Na2LiCa6N3Se3 (space group C2/m), (100)-plane biaxial strain: +1.5% by HSE06 hybrid DFT → theoretical energy band gap 1.8 eV
Nb3W6Ta2Mo (space group Immm) by optB86b-vdW → DOS within ~0.4 eV of EF 0.585 states/eV per atom
half-Heusler TiNiGe (space group F-43m), under uniaxial strain of +2.4% in the [111] direction by HSE06 hybrid DFT → volume per atom 15 Å³/atom
WHfO4 (space group P2_13) by r2SCAN+rVV10 (remark: doubtful: it includes the strain energy of another functional's geometry) → enthalpy of formation -2.4 eV atom⁻¹
Cd3HgSe4 (space group Pm), -1.2% biaxial strain in the (100) plane by GGA-PBEsol (remark: doubtful: the gap is so narrow that the bands may be crossed or inverted) → theoretical minimum vertical band gap 0.116 eV
HfTiTl4Al6 (space group Pmm2) by HSE06 hybrid DFT (remark: doubtful: it includes the strain energy of another functional's geometry) → energy relative to the ordered I-42m structure -0.699 meV per atom
Li2PbGeS3Se (space group Cmm2), Cm site ordering, fraction of unlike pairs = 44% by r2SCAN meta-GGA → volume per atom 22 Å³/atom
Na4ZnBi2 (space group R-3m) by HSE06 hybrid DFT → mass density 3.962 g cm⁻³, nearest-neighbor distance averaged over all atoms 2.966 Å, length of lattice vector a 5.503 Å, length of lattice vector c 27.58 Å, average distance from the Bi site to its first coordination shell 2.570 Å
Rb2UO4 (space group Cmmm) by r2SCAN meta-GGA → theoretical energy band gap 2.2 eV
NaZnCoH6 (space group P312) by HSEsol → theoretical minimum vertical band gap 3.819 eV, hole effective mass mh* harmonically averaged over directions 0.679 m_0
ZnSnO3 (space group Amm2) by GGA-PBEsol → mass density 4.623 g cm⁻³, nearest-neighbor distance averaged over all atoms 1.971 Å, length of lattice vector a 3.197 Å, unit-cell parameter b 5.862 Å, length of lattice vector c 8.896 Å, average of the 4 shortest interatomic distances from the Sn site 1.963 Å
K2NiH4 (space group I4/mmm) by HSE06 hybrid DFT → theoretical energy band gap 3.1 eV
orthorhombic HgO, under uniaxial strain of -1.6% in the [010] direction by rev-vdW-DF2 → CBM effective mass 1.20 m_0
In2Se (space group Pnnm), at 8 GPa by HSE06 hybrid DFT → theoretical energy band gap 0.0 eV
SrMnWO6 (space group P312) by GGA-PBEsol → K0 107 GPa
LiNbO3-type ZnGeO3 (space group R3c) by r2SCAN meta-GGA → volume per atom 10 Å³/atom
In2Ga3Al3Sb8 (space group P3m1) by PET-OMat-S (machine-learned potential) → enthalpy of formation -0.1 eV atom⁻¹
Cd2HgZnS4 (space group Pm), (001)-plane biaxial strain: -1.5% by DFT-LDA → hole effective mass mh* harmonically averaged over directions 0.285 m_0, energy difference ΔE with respect to the unstrained lattice 2.885 meV per atom, average in-plane normal stress (+ tensile, − compressive) -1.341 GPa
Y3Lu3Ta2O14 (space group C2), applied [010]–[001] shear of +3.6% by r2SCAN meta-GGA → hole effective mass mh* harmonically averaged over directions 1.811 m_0, energy difference ΔE with respect to the unstrained lattice 5.337 meV per atom, shear stress 3.636 GPa
Ba3In2O6 (space group I4/mmm), (001)-plane biaxial strain: -2.4% by SCAN → energy difference ΔE with respect to the unstrained lattice 16.02 meV per atom, average in-plane normal stress (+ tensile, − compressive) -5.936 GPa
ZnGa2O4 spinel by HSE06+BSE → 589 nm reflectivity 11.08 %, n(589 nm) 1.998 [lab value: refractive index 1.91 (spectroscopic ellipsometry)]
α-Li3N by GW (G0W0@PBE) → theoretical minimum vertical band gap 1.972 eV
BaAl2TiO6 (space group R-3) by r2SCAN meta-GGA → volume per atom 13 Å³/atom
TiPtGe (space group P4/nmm) by DFT-LDA (remark: doubtful: it includes the strain energy of another functional's geometry) → enthalpy of formation -0.5 eV atom⁻¹
MgCd4S4Te (space group I-4m2) by MACE-MPA-0 (machine-learned potential) → volume per atom 27 Å³/atom
CrMn2I6 (space group C2/m), (001)-plane biaxial strain: +1% by BEEF-vdW → total magnetic moment per atom 1.6 μB/atom
Co4AuSn5 (space group P4/mmm) by LAK → total magnetic moment per atom 0.4 μB/atom
In3Te4 (space group R-3m) by r2SCAN+D3(BJ) → length of lattice vector a 4.270 Å, length of lattice vector c 41.24 Å, mass density 6.538 g cm⁻³, nearest-neighbor distance averaged over all atoms 2.933 Å, shortest Te–neighbor distance in the first coordination shell 2.864 Å, first-shell Te bond distance (max.) 3.208 Å [lab value: a = 4.27, c = 40.9 Å (hR7)]
ZrFe6P4 (space group P-6m2) by SevenNet-0 (machine-learned potential) → volume per atom 11 Å³/atom
Ba2Pt2Pd2P3 (space group I-4m2) by r2SCAN meta-GGA → DOS within ~0.2 eV of EF 0.385 states/eV per atom, shear modulus (VRH average) 43.37 GPa, VRH-averaged elastic modulus E 114.7 GPa, second-order elastic constant C11 153.2 GPa, second-order elastic constant C12 85.16 GPa, second-order elastic constant C13 77.90 GPa
Sr3Bi2 (space group P-3m1) by PET-MAD-S 1.6 (machine-learned potential) → enthalpy of formation -1.1 eV atom⁻¹
NaBaTiBiO6 (space group F-43m) by r2SCAN meta-GGA → theoretical energy band gap 1.1 eV